First-principles data

## Sr5Sn3 (I4/mcm)
DFT (r2SCAN) results
calculated band gap: 0.0 eV

## ZrNb2Pd9 (I4/mmm)
DFT (r2SCAN) results
density: 10.99 g/cm^3
formation energy with respect to competing phases: 17 meV atom⁻¹
E_coh: 5.18 eV atom⁻¹
density of states at the Fermi level: 0.36 per eV per atom

## 4H-ZnSe (P63mc)
an optimally tuned hybrid (PBE-based, with a spin-orbit correction) results
calculated lowest direct band gap minus fundamental band gap from the optimally tuned hybrid: 0.00 eV

## MgGa2SiN4 (I-42m)
DFT (r2SCAN) results
clamped-ion permittivity ε∞ computed with the r2SCAN functional: 4.79

## OsTe2 (Pnnm)
DFT (r2SCAN) results
mean atomic volume: 23 Å^3/atom
experiment: OsTe2 (Pa-3): volume 21.81 Å³/atom (diffraction)

## CaNi2Al (P63/mmc)
r2SCAN, quasi-harmonic to first order results
direction-averaged linear expansion coefficient αL(300 K) computed with the r2SCAN functional: 11.57 ×10⁻⁶ K⁻¹
r²SCAN mean coefficient of linear thermal expansion (CLTE) between 300 and 1000 K: 12.4 ×10⁻⁶ K⁻¹
average Grüneisen parameter at 300 K (r2SCAN): 1.04
constant-volume thermal pressure coefficient at 300 K from the r2SCAN functional: 2.24 MPa/K

## Zr2TcRu (Fm-3m)
r2SCAN with the coupling to phonons results
γ (r2SCAN, with SOC correction if any): 4.26 mJ/(mol K²)

## La2CoIrO6 (P21/c), (111) surface
DFT (r2SCAN) results
specific surface energy: 1.4 J/m²

## RuZn5 (P-62m)
DFT (r2SCAN) results
K0: 128 GPa

## Nd3GdAl4O12 (Pm)
DFT (r2SCAN) results
thermal-conductivity-weighted median phonon mean free path at 300 K from r2SCAN BTE calculations: 20.8 nm
four-phonon scattering rate of heat-carrying phonons normalized to their total rate at 300 K (Boltzmann equation, r2SCAN functional): 7.6 %

## Mg2ZnS3 (Cc)
DFT (r2SCAN) results
largest eigenvalue of κ_lat (r2SCAN, phonon BTE, T = 300 K): 13.97 W m-1 K-1

## V4BC2 (Cmcm)
phonons alone in r2SCAN, at 300 K results
electron λ_mfp (300 K, r2SCAN): 3.3 nm

## TiCuSi (Pnma)
anisotropic Eliashberg theory in r2SCAN results
anisotropic Eliashberg Tc with the r2SCAN functional (incl. SOC correction, if any): 0.0 K

## (110) Cs2PbO3 surface (Cmcm)
DFT (r2SCAN) results
ionization potential (IP): 3.4 eV

## Y2O2(CN2) (P-3m1)
G0W0@r2SCAN (with r2SCAN's spin-orbit coupling added) results
calculated smallest direct gap from G0W0 with spin-orbit coupling: 5.94 eV
calculated difference between the direct and fundamental band gaps (G0W0+SOC): 0.02 eV

## NaCl-type ScAs
linear response in r2SCAN results
λ: 0.10

## (0001) Sc6MoO12 surface (R-3)
r2SCAN+rVV10 results
ionization potential (IP): 7.0 eV

## HfTi2C3 (Immm)
the Boltzmann equation for a metal (r2SCAN, scaled by Ziman's formula, with PBEsol's spin-orbit correction) results
r2SCAN Ziman electron-phonon resistivity at 77 K, SOC-corrected where applicable: 0.75 μΩ-cm

## AlSe (P63/mmc)
DFT (r2SCAN) results
calculated band gap: 1.7 eV

## Sr3Ga2O6 (I4/mmm)
hybrid DFT (HSE06) results
calculated band gap: 2.9 eV

## IrTe6I3 (R-3c)
rev-vdW-DF2 results
mean atomic volume: 34 Å^3/atom

## ferroelectric LiTaO3 (R3c)
r2SCANh results
calculated direct band gap: 5.28 eV
calculated band gap in the presence of spin-orbit coupling: 5.13 eV
density: 7.51 g/cm^3
formation energy with respect to competing phases: -39 meV atom⁻¹
experiment: smallest direct gap 4.9 eV (298 K), band gap 4.7 eV, density 7450 kg/m³ (single crystal, trigonal 3m)

## (201) SmNi2Sb2 surface (P4/nmm), no spin
r2SCAN+rVV10 results
WF: 4.0 eV

## TiMo7 (P4/mmm)
DFT (r2SCAN) results
G: 108 GPa
E: 284 GPa